fluorite-type PbF₂ by HSE06 => volume 18 Å³ per atom [observed: volume 17.38 Å³/atom (diffraction)]
Ga₂FeAsS₃ [Cm], on the lattice of Ga2AlAsS3 by r2SCAN => net moment 0.7 μB per atom
Ag₄TiTe₄ [I-42m] by HISS+SOC => bulk modulus 36 GPa
Ca₂PtP [Amm2] by PET-OMat-S (machine-learned potential) => shear modulus (Hill average) 26.12 GPa, Young's modulus (Hill average) 68.16 GPa, Poisson's ratio (Hill average) 0.305, longitudinal speed of sound in a polycrystal 4.129 km/s, transverse speed of sound in a polycrystal 2.188 km/s, elastic Debye temperature 254.9 K
SrCaMgP₂ [Cmc2₁] by HSE06 => theoretical band gap 1.8 eV
MoWB [Cmcm] by PBEsol => transverse speed of sound in a polycrystal 3.715 km/s, elastic Debye temperature 536.3 K
In₅GaAs₂Sb₄ [C2], +3% biaxial strain in the (001) plane by SOGGA (remark: without LO-TO splitting) => top optical phonon 209 cm⁻¹
Cu₄TiTe₄ [I-42m] by PET-OMat-S (machine-learned potential) (remark: without LO-TO splitting) => top optical phonon 265 cm⁻¹
paramontroseite VO₂ [Pnma], -2.4% biaxial strain in the (010) plane by r2SCAN => lattice constant a 9.063 Å, lattice constant b 2.851 Å, lattice constant c 4.692 Å, density 4.544 g/cm³, mean distance to the nearest neighbour 1.830 Å, shortest distance from O to its first shell of neighbours 1.811 Å [observed: VO2 (Pnma): a = 9.446 Å (quoted from Muller and Joubert, on the paper's own axes); unstrained VO2 (paramontroseite, orthorhombic, Pnma): density 4 g/cm³]
ordered Sn₀.₂₅Si₀.₂₅Ge₀.₅ [P3m1], at 1.5 GPa by v2-sregTM => density of states within about 0.2 eV of the Fermi level 0.077 states/eV per atom
BaBO₃ [P1] by PBEsol => lowest optical phonon at the zone centre (negative if imaginary) 51.91 cm⁻¹, mean electronic relative permittivity 2.987, long-wavelength refractive index (mean over directions) 1.728
Hf₂Mn [I4/mmm] by PBEsol => lowest optical phonon at the zone centre (negative if imaginary) 83.39 cm⁻¹
Ga₂AlN₃ [I-4m2], at 7.5 GPa by r2SCAN (remark: without LO-TO splitting) => top optical phonon 785 cm⁻¹
NaH [P6₃/mmc] by PBEsol => lowest optical phonon at the zone centre (negative if imaginary) 111.8 cm⁻¹, mean electronic relative permittivity 3.259, long-wavelength refractive index (mean over directions) 1.805, birefringence (extraordinary less ordinary index) -0.021 [observed: NaH (B1, Fm-3m): refractive index 1.47 (at 589 nm)]
ScAgCuIn [F-43m], +2% biaxial strain in the (001) plane, other dimensions held by PBEsol => theoretical band gap 0.0 eV
ZrV4W [F-43m] by r2SCAN+SOC => volume 15 Å³ per atom
WS₃ [P6/mmm] by HSE06 => density of states within about 0.4 eV of the Fermi level 0.344 states/eV per atom
Cd₂HgSeTeS [C2] by HSE06 => mean distance from Te to its 4 nearest neighbours 2.816 Å, mean distance from S to its 4 nearest neighbours 2.573 Å
Sn₂Si₂CGe₃ [Amm2] by PBEsol => energy of formation 0.4 eV per atom
D022 TaAl₃ [I4/mmm] by r2SCAN => volume 16 Å³ per atom [observed: volume 15.75 Å³/atom (293 K, diffraction)]
ZrW₂N₃ [Cm] by r2SCAN => mean distance from the Zr site to its 6 nearest neighbours 2.256 Å
ordered Ta₀.₅Nb₀.₅W₃ [P4/mmm] by HSE06 => density of states within about 0.2 eV of the Fermi level 0.300 states/eV per atom, shear modulus (Hill average) 128.7 GPa, Young's modulus (Hill average) 337.3 GPa, elastic constant C11 461.7 GPa, elastic constant C12 243.6 GPa, elastic constant C13 187.9 GPa
ordered Sn₁.₅Si₁.₅Pb [Amm2], at 1 GPa by HSE06 => lowest optical phonon at the zone centre (negative if imaginary) 21.65 cm⁻¹
Mg4CuAg [P4/mmm] by PBEsol => resistivity from phonons at 300 K (in the basal plane) 4.582 μΩ cm, resistivity from phonons at 300 K (along c) 5.173 μΩ cm, electron-phonon coupling constant λ 0.227, electrons' mean free path at 300 K 23.98 nm